| Crystal | Space group | Theory | High-frequency dielectric constant ε$_∞$ (r2SCAN) | experiment |
|---|---|---|---|---|
| TaBa$_2$O$_3$N | Cmc2$_1$ | r2SCAN | 5.23 | - |
| RbTlCl2 | Fm-3m | r2SCAN | 3.63 | - |
| Na$_2$KSb | Fm$\bar{3}$m | r2SCAN | 6.75 | - |
| sodium arsenide | P6$_3$cm | r2SCAN | 7.33 | - |
| ZrSeS$_2$ | P2$_1$/m | r2SCAN | 7.62 | - |
| NaRbO | Cmcm | r2SCAN | 3.23 | - |
| gallium antimonate | I4$_1$md | r2SCAN | 4.06 | - |
| Rb3Al2(PO4)3 | Cmc21 | r2SCAN | 2.25 | - |
| cesium bismuth bromide perovskite | - | r2SCAN | 3.89 | - |
| Be$_5$B$_2$F$_{16}$ | P$\bar{4}$ | r2SCAN | 1.42 | - |
| BeP2O6 | C2/c | r2SCAN | 2.02 | - |
| TlGaSe$_2$O$_8$ | P321 | r2SCAN | 3.14 | - |
| SrKCl$_3$ | R$\bar{3}$ | r2SCAN | 2.34 | - |
| LaTaO4 | Cmc21 | r2SCAN | 4.67 | LaTaO4 (monoclinic P21/c): electronic permittivity 4.63 (ceramic, 300 K, infrared reflectivity fit) |
| cubic LAO | - | r2SCAN | 4.45 | LaAlO3 (phase not stated): electronic permittivity 4 |
| Au$_3$CsS$_2$ | Cmcm | r2SCAN | 5.17 | - |
| KIOF4 | P1 | r2SCAN | 2.12 | - |
| ScTl$_2$NaF$_6$ | Fm$\bar{3}$m | r2SCAN | 2.88 | - |
| barium thioaluminate | Cccm | r2SCAN | 4.06 | - |
| scheelite lutetium phosphate | - | r2SCAN | 3.46 | - |
| cubic cadmium telluride | F$\bar{4}$3m | r2SCAN | 7.45 | electronic permittivity 7.3 (single crystal, 293 K, polished on cloth, infrared reflectivity) |
| VCsCl$_6$ | R$\bar{3}$m | r2SCAN | 4.68 | - |
| BaCa(CO3)2 | R-3c | r2SCAN | 2.64 | - |
| NbLuBa$_2$O$_6$ | Fm$\bar{3}$m | r2SCAN | 4.53 | - |